Calculated properties

1. MnFeGe₂ (No. 123), ε_biax = -0.75% in the (100) plane: N12 volume 11.7 Å³/atom
2. SbCl₅ (antimony(V) chloride) (No. 194): r²SCAN+D4 volume 31.1 Å³/atom [measured: volume = 31.50 Å³/atom (diffraction)]
3. In₆AlSb₇ (No. 160), uniaxial [0001] strain of +2%: DFT-PBEsol volume 34.2 Å³/atom
4. VIr₄Ge₃ (No. 139): SCAN volume 13.9 Å³/atom
5. LaLu₂Ni₄Zn₂ (No. 12): DFT-r2SCAN formation energy -0.44 eV/atom
6. Ca₅Ir₃S₁₂ (No. 189), uniaxial [1-100] strain of +1.6%: DFT-r2SCAN lattice constant a 11.36 Å, lattice constant c 3.699 Å, density 4.725 g/cm³, mean distance to the nearest neighbour 2.490 Å, shortest distance from Ca to its first shell of neighbours 2.751 Å, longest distance from Ca to its first shell of neighbours 2.966 Å
7. Nb₃Zr₂W₃ (No. 71): DFT-HSE06 formation energy 0.12 eV/atom
8. Pb₃Mg₅S₈ (No. 156): DFT-PBEsol formation energy -0.98 eV/atom